According to DFT-PBE, a (112̄0)-oriented surface of Sn₂GeSi in P3m1 (4.3 Å film, hydrogen-capped) has an ionization potential of 5.33 eV.
At the r2SCAN+rVV10 level, neutral antisite Al on the Ru sublattice (Al_Ru) in RuCoAl₂ in Fm3̄m (32-atom cell, from the pure elements) (remark: doubtful: it includes the strain energy of another functional's geometry) shows a formation energy of 1.18 eV.
At the HSE03 level, a freestanding sheet of InSe in R3m (2 layers) shows an electron affinity of 4.32 eV. Experiment gives InSe (layered, R3m) an electron affinity of 4.45 eV (few layers).
According to MACE-MPA-0 (machine-learned potential), a neutral Al vacancy defect (v_Al) in Al₂PAs in R3̄m (52-atom cell, from the pure elements) has a formation energy of 1.63 eV.
According to DFT-PBEsol, rock-salt LaSe has a density of states within about 0.2 eV of the Fermi level of 0.607 states/eV per atom and a mean Fermi velocity of 6.720 10⁵ m/s.
According to DFT-PBEsol, TiVO₄ in Cmmm (remark: doubtful: the average over energy may be far from the value at the Fermi level itself, and can even change the other way) has a density of states within about 0.4 eV of the Fermi level of 0.432 states/eV per atom and a spin polarisation near the Fermi level of 86.29 %.
According to DFT-PBE, a (100)-oriented surface of Fe₂Co₅ in C2/m (11.8 Å film) has a mean distance to the nearest neighbour of 2.435 Å, a distance between the film's outermost nuclei of 10.87 Å and a shortest distance between two atoms of 2.365 Å.
At the DFT-PBEsol level, Al₂In₂Sb₃As in Cmm2 shows a transverse speed of sound in a polycrystal of 2.272 km/s and an elastic Debye temperature of 242.3 K.
According to DFT-PBE, NiAu in R3̄m has a formation energy of 0.18 eV per atom.
According to DFT-PBEsol, a (112̄0)-oriented surface of In₅N₂As₃ in R3m (7.9 Å film) has an electron affinity of 4.51 eV.
At the DFT (r2SCAN) level, a (010)-oriented surface of HfZrTiN₃ in Imm2 (6.7 Å film) shows a density of states within about 0.2 eV of the Fermi level of 0.336 states/eV per atom.
At the DFT (r2SCAN) level, a neutral Al vacancy defect (v_Al) (site 2 of 3) in In₃Al₃As₂Sb₄ in P3m1 (48-atom cell) shows a mean outward shift of the defect site's first shell of neighbours of -0.130 Å and a largest shift of a host atom of 0.432 Å.
According to PBE+D3(BJ), Mo2S2SeTe in Pm has a calculated smallest direct gap of 1.072 eV.
According to DFT (r2SCAN), a neutral O vacancy defect (v_O) in HfZrO₄ in I4₁/a (24-atom cell, from the pure elements) has a formation energy of 6.46 eV.
At the DFT-PBEsol level, the (100) surface of LiCuS2 in Pnnm (11.7 Å film) shows an ionization potential of 5.86 eV.
According to PET-OMAD-S (machine-learned potential), ZrTiSi₄ in F222 has a formation energy of -0.63 eV per atom.